Simulation summary

- tetragonal Hf1 Mo1 S5 (I4mm), at 2 GPa: MACE-MPA-0 (machine-learned potential) cell volume per atom 33.9 Å3/atom
- cubic Ca1 O6 Sn2 Sr1 (Fm-3m), at 7.5 GPa: rigid-ion Morse (force field) cell volume per atom 12.7 Å3/atom
- rhombohedral In1 Sb1 Se2 Te1 (R3m): PBE+D3(BJ) cell volume per atom 27.5 Å3/atom
- tetragonal La1 O2 Te1 Ti1 (P4/mmm): DFT (PBE) cell volume per atom 18.9 Å3/atom
- orthorhombic O3 Pb1 Zr1 (Amm2), uniaxial strain ε = -0.8% along [100]: PET-OMAD-S+D3(BJ) (machine-learned potential) cell volume per atom 14.1 Å3/atom; vs experiment: unstrained O3 Pb1 Zr1 (Amm2): volume = 14.36 Å³/atom (diffraction)
- cubic Ge2 Si1 (Fm-3m): SevenNet-l3i5 (machine-learned potential) cell volume per atom 19.7 Å3/atom
- trigonal La1 Lu1 O3 (P3m1), uniaxial strain ε = +1.6% along [0001]: PBE+D3(BJ) cell volume per atom 14.7 Å3/atom
- 3C-SiC (F-43m), -1.5% biaxial strain in the (111) plane: PBE+D3 cell volume per atom 10.2 Å3/atom; vs experiment: unstrained SiC (F-43m): volume = 10.35 Å³/atom (diffraction)
- Ba2OTe (R-3m): SevenNet-0 (machine-learned potential) cell volume per atom 31.6 Å3/atom; vs experiment: Ba2OTe (P4/nmm): volume = 31.49 Å³/atom (200 K, diffraction)
- hexagonal Pb6 S5 Se1 (P-6m2): DFT (PBEsol) cell volume per atom 31.9 Å3/atom
- cubic Co (Fm-3m), without spin polarization: DFT (PBE) cell volume per atom 10.4 Å3/atom; vs experiment: Co (Fm-3m): volume = 11.13 Å³/atom (diffraction)
- tetragonal Co1 Fe6 Mn1 (P4/mmm), P4/mmm chemical order, 0% hetero-pairs: MEAM (force field) cell volume per atom 11.7 Å3/atom